{"formula": "cubic ZrMnCoGe", "sg": "No. 216", "case": "constrained to the TiMnCoGe lattice", "xc": "GGA-PBEsol", "remark": "without LO-TO splitting", "highest zone-center phonon [cm⁻¹]": 301}
{"formula": "tetragonal LuNiSiN", "sg": "No. 129", "xc": "GGA-PBEsol", "remark": "without LO-TO splitting", "highest zone-center phonon [cm⁻¹]": 848}
{"formula": "monoclinic CaMg3Se4", "sg": "No. 8", "case": "P = 2 GPa", "xc": "GGA-PBEsol", "remark": "without LO-TO splitting", "highest zone-center phonon [cm⁻¹]": 319}
{"formula": "orthorhombic CClF3", "sg": "No. 36", "case": "P = 2 GPa", "xc": "r2SCAN+D3(BJ)", "remark": "without LO-TO splitting", "highest zone-center phonon [cm⁻¹]": 1169}
{"formula": "W8Al3C", "sg": "P422", "xc": "HSE", "remark": "without LO-TO splitting", "highest zone-center phonon [cm⁻¹]": 583}
{"formula": "hcp Ag", "case": "(11-20) biaxial strain, ε∥ = +2%, ε⊥ = 0", "xc": "r²SCAN", "remark": "without LO-TO splitting", "highest zone-center phonon [cm⁻¹]": 140}
{"formula": "paratellurite (TeO2)", "case": "-2% biaxial strain parallel to (110)", "xc": "GGA-PBEsol", "remark": "without LO-TO splitting", "highest zone-center phonon [cm⁻¹]": 720, "measured": "unstrained TeO2 (P43212): highest zone-centre phonon = 786 cm⁻¹ (single crystal, 85 K, Raman scattering)"}
{"formula": "rhombohedral SnSi6C7", "sg": "No. 160", "xc": "PET-OMAD-S (machine-learned potential)", "remark": "without LO-TO splitting", "highest zone-center phonon [cm⁻¹]": 899}
{"formula": "ScAuZnIn", "sg": "F-43m", "xc": "PET-OMAD-S (machine-learned potential)", "remark": "without LO-TO splitting", "highest zone-center phonon [cm⁻¹]": 191}
{"formula": "trigonal MoNi2P2", "sg": "No. 164", "xc": "GGA-PBEsol", "remark": "without LO-TO splitting", "highest zone-center phonon [cm⁻¹]": 431}
{"formula": "monoclinic Na2CaCl4", "sg": "No. 12", "xc": "GGA-PBEsol", "remark": "without LO-TO splitting", "highest zone-center phonon [cm⁻¹]": 265}
{"formula": "rhombohedral CdZnIn4O8", "sg": "No. 160", "case": "+1.6% biaxial strain parallel to (0001)", "xc": "r²SCAN", "remark": "without LO-TO splitting", "highest zone-center phonon [cm⁻¹]": 617}
{"formula": "trigonal GeZr4S3Se7", "sg": "No. 156", "xc": "rVV10", "remark": "without LO-TO splitting", "highest zone-center phonon [cm⁻¹]": 306}
{"formula": "orthorhombic ZnPt2In", "sg": "No. 25", "case": "+1% biaxial strain parallel to (010)", "xc": "HSE12", "remark": "without LO-TO splitting", "highest zone-center phonon [cm⁻¹]": 192}
{"formula": "MoP2", "sg": "C2/m", "case": "-1.5% biaxial strain in the (001) plane", "xc": "PET-OMat-S (machine-learned potential)", "remark": "without LO-TO splitting", "highest zone-center phonon [cm⁻¹]": 468}
{"formula": "CsRbH4N2", "sg": "Pm", "case": "+3% biaxial strain in the (001) plane, other dimensions held", "xc": "GGA-PBEsol", "remark": "without LO-TO splitting", "highest zone-center phonon [cm⁻¹]": 3353}